Simulation summary

Q: What does r²SCAN give for K9Y3Si12O32F2 (space group P-1)?
A: The cell volume per atom is 15.1 Å³/atom.
Experiment gives it a volume of 14.94 Å³/atom (298 K, diffraction).

Task: estimate the r²SCAN result for Y3In (space group P63/mmc).
Answer: cell volume per atom 29.2 Å³/atom

Task: estimate the r²SCAN result for CaNiAl9 (space group P63/mmc).
Answer: cell volume per atom 17.6 Å³/atom
As measured, it has a volume of 18.07 Å³/atom (diffraction).

Task: estimate the r²SCAN result for YMgGa4 (space group P-6m2).
Answer: cell volume per atom 19.0 Å³/atom

Q: What does r²SCAN+rVV10 give for Tl2Ac2Ti3O10 (space group I4/mmm)?
A: The cell volume per atom is 14.0 Å³/atom.

Q: What does r²SCAN give for Mn31Si12 (space group P321)?
A: The cell volume per atom is 13.1 Å³/atom.

Q: What does r²SCAN give for Ca2RhO3 (space group Immm)?
A: The cell volume per atom is 12.9 Å³/atom.

Q: What does r²SCAN+rVV10 give for La6OsCl10 (space group P-1)?
A: The cell volume per atom is 29.3 Å³/atom.

Q: What does r²SCAN give for LaNiRu (space group Imma)?
A: The cell volume per atom is 17.6 Å³/atom.

Task: estimate the r²SCAN result for NaYZn2F8 (space group I422).
Answer: cell volume per atom 12.3 Å³/atom

Q: What does r²SCAN give for Mn5Rh6In (space group Immm)?
A: The cell volume per atom is 14.4 Å³/atom.

Q: What does r²SCAN give for Ta2Al4C5 (space group R-3m)?
A: The cell volume per atom is 11.2 Å³/atom.